First-principles data

tetragonal Zr₄Cu₂In₅ (No. 139) by r²SCAN -> mean atomic volume 20.3 Å³/atom
rhombohedral Mg₃Te₂Se (No. 166) by r²SCAN -> calculated Kane energy at the minimum direct band gap 2.41 eV
monoclinic LiCu₃Ge (No. 11) by r²SCAN -> enthalpy of formation -0.10 eV atom⁻¹
Cu2ZnSiSeS3 (Cm) by r²SCAN -> mass density 4.41 g cm⁻³, energy relative to competing phases 10 meV atom⁻¹, cohesive energy per atom 3.79 eV atom⁻¹
tetragonal Y₅Bi₄Te (No. 87) by G0W0 from r2SCAN -> G0W0 quasiparticle lifetime of electrons 2 eV above the Fermi level 6.8 fs, inelastic mean free path (IMFP) of 2 eV electrons from G₀W₀ 2.5 nm, inelastic mean free path (IMFP) of 5 eV electrons from G₀W₀ 1.2 nm, hot-hole lifetime at 2 eV (G0W0) 14.8 fs, inelastic scattering length of holes at 2 eV in the G0W0 approximation 5.2 nm
SrPtIn (Pnma), wavelength: 827, thickness: 10 by r²SCAN -> smallest principal value of ħω_p 3.42 eV, middle principal plasma frequency normalised by the highest 0.74, optical reflectivity at a wavelength of 827 nm 62 %, Q_LSP (−ε′/ε″) at 827 nm 0.56, L* 72, CIE a* 8
monoclinic RuSbS (No. 14) by DD-r2SCANH with spin-orbit coupling -> difference between the lowest direct and fundamental band gaps (E_dir − Eg) in DD-r2SCANH 0.13 eV
monoclinic Cu₂TiTe₃ (No. 12), gap: HSE06, wavelength: 248, period: 100, width: 30, height: 200 by r2SCAN+rVV10, with independent particles -> real part of the film's complex refractive index at 248 nm 2.52, thin-film extinction coefficient (k) at λ = 248 nm 1.66
monoclinic Pb₂As₃O₆Br (No. 11) by r2SCAN+rVV10 -> mass density 6.10 g cm⁻³, energy relative to competing phases -12 meV atom⁻¹, cohesive energy per atom 4.18 eV atom⁻¹
cubic Ga₄BiSb₃ (No. 215) by GGA-PBEsol -> calculated Eg 0.00 eV
tetragonal Ca₃SnSe₄ (No. 123) by HSE -> calculated minimum direct band gap 0.65 eV
rhombohedral ordered Bi₂Te₁.₅S₁.₅ (No. 160) by HSE (remark: without spin-orbit coupling) -> calculated Eg 0.73 eV; vs experimental value: Bi2Te1.5S1.5 (alloy, R-3m): band gap 0.2 eV (ARPES at 10-80 K)
BaCuAs (P63/mmc) by r²SCAN -> root-mean-square Fermi speed ⟨v_F²⟩^(1/2) 3.29 10⁵ m/s, a-axis plasma frequency 0.94 eV, intraband plasma frequency for b-axis polarisation 0.94 eV, intraband plasma frequency for c-axis polarisation 0.55 eV
cubic Hf₃Zn₃C (No. 227) by r²SCAN -> hyperbolic bandwidth 0.00 eV, C* value in CIELAB colour space 4, L* 76, CIE a* 2, CIELAB yellow-blue coordinate b* 4, smallest principal value of ħω_p 1.93 eV
orthorhombic gallium iron oxide by HSE06, on the structure from r2SCAN+U -> electronic dielectric constant 4.61
Ba8V7O22 (R-3m) by r²SCAN -> maximum local magnetic moment 1.66 μ_B, μ_0M_s 0.02 T, magnetic energy difference ΔE = E_other − EFM (lowest-energy other order) -3 meV per magnetic atom